Ti$_{2}$TaNbO$_{8}$ in C222
functional: DFT (PBE)
remark: doubtful
density of electronic states g(E) within roughly 0.4 eV on either side of the Fermi level: 0.516 states/eV per atom
degree of spin polarisation around E$_{F}$: 63.51 %

Au$_{3}$Ag$_{3}$In$_{2}$ in P2, neutral Ag-on-Au antisite defect (next to 6 Ag and 6 Au), 32-site supercell
functional: r2SCAN+D3(BJ)
density of electronic states g(E) within roughly 0.4 eV on either side of the Fermi level: 0.276 states/eV per atom

AlB2-type yttrium diboride, C replacing B, x_C = 6.25%
functional: DFT (PBE)
density of electronic states g(E) within roughly 0.4 eV on either side of the Fermi level: 0.310 states/eV per atom

HfTiB$_{4}$ in P6/mmm, neutral missing B atom, 24-site supercell
functional: DFT (r2SCAN)
density of electronic states g(E) within roughly 0.4 eV on either side of the Fermi level: 0.235 states/eV per atom

TaMoTe$_{4}$ in P$\bar{6}$m2, neutral Ta-on-Mo antisite defect, 24-site supercell
functional: rev-vdW-DF2
remark: doubtful
density of electronic states g(E) within roughly 0.4 eV on either side of the Fermi level: 0.596 states/eV per atom

1T-tantalum diselenide, P replacing Se, doped with 25% phosphorus and biaxially strained by -3% in the (0001) plane
functional: PBE+D3(BJ)
density of electronic states g(E) within roughly 0.4 eV on either side of the Fermi level: 0.446 states/eV per atom

Hf3TiC4 in Cmmm, Mn substituting for Ti, 1 in 4
functional: DFT (PBEsol)
remark: doubtful
density of electronic states g(E) within roughly 0.4 eV on either side of the Fermi level: 0.175 states/eV per atom
net spin magnetisation per cell: 2.587 μB
largest atomic spin magnetic moment: 2.347 μB

CaCo2As2 in I4/mmm
functional: DFT (r2SCAN)
density of electronic states g(E) within roughly 0.4 eV on either side of the Fermi level: 0.496 states/eV per atom
degree of spin polarisation around E$_{F}$: 8.67 %
largest atomic spin magnetic moment: 0.808 μB
lab value: ordered moment 0.37 μB (for Co, 10 K, saturation magnetisation)

dinickel boride in I4/mcm, Zn replacing Ni, substituted fraction x = 1/16
functional: vdW-DF2
density of electronic states g(E) within roughly 0.4 eV on either side of the Fermi level: 0.529 states/eV per atom

Nb$_{2}$CN in R$\bar{3}$m, neutral missing C atom, 28-site supercell
functional: DFT (r2SCAN)
density of electronic states g(E) within roughly 0.4 eV on either side of the Fermi level: 0.346 states/eV per atom

TaSTe in P$\bar{6}$m2, N replacing S, x_N = 25%
functional: DFT (r2SCAN)
density of electronic states g(E) within roughly 0.4 eV on either side of the Fermi level: 0.665 states/eV per atom

LaPd$_{2}$Sb$_{2}$ in P4/nmm
functional: DFT (PBE)
density of electronic states g(E) within roughly 0.4 eV on either side of the Fermi level: 0.382 states/eV per atom

AgCuIn$_{4}$ in I422
functional: DFT (PBEsol)
density of electronic states g(E) within roughly 0.4 eV on either side of the Fermi level: 0.369 states/eV per atom

Li4MnVCo2P4 in I-42m
functional: DFT (PBE)
density of electronic states g(E) within roughly 0.4 eV on either side of the Fermi level: 0.491 states/eV per atom
degree of spin polarisation around E$_{F}$: -9.01 %
largest normal-mode wavenumber at the simulation cell's Brillouin-zone center: 406.0 cm^-1
largest atomic spin magnetic moment: 1.728 μB
mixing enthalpy with respect to P$\bar{4}$m2 Li$_{2}$MnCoP$_{2}$ and P$\bar{4}$m2 Li$_{2}$VCoP$_{2}$: 4.632 meV atom⁻¹

HfZrCN in R3m
functional: DFT (PBE)
density of electronic states g(E) within roughly 0.4 eV on either side of the Fermi level: 0.243 states/eV per atom

Hf$_{3}$Zr$_{2}$N$_{5}$ in Immm, C replacing N (site 3 of 3), x_C = 20%
functional: DFT (r2SCAN)
density of electronic states g(E) within roughly 0.4 eV on either side of the Fermi level: 0.281 states/eV per atom

Co2NiSi6 in P-3m1, neutral Co-on-Ni antisite, 36-atom cell
functional: DFT (PBE)
remark: doubtful
density of electronic states g(E) within roughly 0.4 eV on either side of the Fermi level: 0.253 states/eV per atom

ZrCo$_{2}$ in Fd$\bar{3}$m
functional: DFT (r2SCAN)
density of electronic states g(E) within roughly 0.4 eV on either side of the Fermi level: 1.176 states/eV per atom

Si$_{2}$GeC in P$\bar{4}$m2
functional: DFT (PBEsol)
density of electronic states g(E) within roughly 0.4 eV on either side of the Fermi level: 0.197 states/eV per atom
largest normal-mode wavenumber at the simulation cell's Brillouin-zone center: 616.0 cm^-1

IrTe2 in P-3m1, Sb substituting for Te, 1 in 18
functional: rev-vdW-DF2
density of electronic states g(E) within roughly 0.4 eV on either side of the Fermi level: 0.563 states/eV per atom

Pb2Ge2S3Te3 in Cm
functional: DFT (LDA)
density of electronic states g(E) within roughly 0.4 eV on either side of the Fermi level: 0.450 states/eV per atom

Hf$_{5}$TiN$_{6}$ in P4/mmm, Zr replacing Hf (site 1 of 3), x_Zr = 20%
functional: rSCAN
density of electronic states g(E) within roughly 0.4 eV on either side of the Fermi level: 0.326 states/eV per atom

niobium disulfide, neutral missing Nb atom in a sheet, 36-site supercell
functional: optB88-vdW
density of electronic states g(E) within roughly 0.4 eV on either side of the Fermi level: 0.623 states/eV per atom

CuZn in R-3m, In substituting for Zn, 1 in 16
functional: vdW-DF2
density of electronic states g(E) within roughly 0.4 eV on either side of the Fermi level: 0.253 states/eV per atom

cubic copper diselenide, S replacing Se, x_S = 12.5%
functional: DFT (PBE)
density of electronic states g(E) within roughly 0.4 eV on either side of the Fermi level: 0.565 states/eV per atom

Zr$_{3}$WRu$_{2}$Si$_{3}$ in Amm2
functional: DFT (r2SCAN)
density of electronic states g(E) within roughly 0.4 eV on either side of the Fermi level: 0.351 states/eV per atom

TaTi2Se6, P substituting for Se (next to 3 Ti) in a sheet, 8.33% P
functional: DFT (PBEsol)
density of electronic states g(E) within roughly 0.4 eV on either side of the Fermi level: 0.364 states/eV per atom

Si$_{4}$GeC$_{3}$ in P$\bar{4}$3m
functional: DFT (PBE)
remark: doubtful
density of electronic states g(E) within roughly 0.4 eV on either side of the Fermi level: 0.125 states/eV per atom

Hf$_{2}$CN in R$\bar{3}$m, Sn replacing Hf, x_Sn = 12.5%
functional: DFT (LDA)
density of electronic states g(E) within roughly 0.4 eV on either side of the Fermi level: 0.285 states/eV per atom

C15 TaCr$_{2}$, Ti replacing Ta, x_Ti = 12.5%
functional: DFT (PBE)
density of electronic states g(E) within roughly 0.4 eV on either side of the Fermi level: 0.897 states/eV per atom

GaAlNAs in P3m1, neutral Ga-on-Al antisite defect (next to 4 N), 32-site supercell
functional: DFT (PBEsol)
density of electronic states g(E) within roughly 0.4 eV on either side of the Fermi level: 0.105 states/eV per atom

CuAl2-type Ta2Ni in I4/mcm, Co substituting for Ni, 25% Co
functional: LAK
density of electronic states g(E) within roughly 0.4 eV on either side of the Fermi level: 0.820 states/eV per atom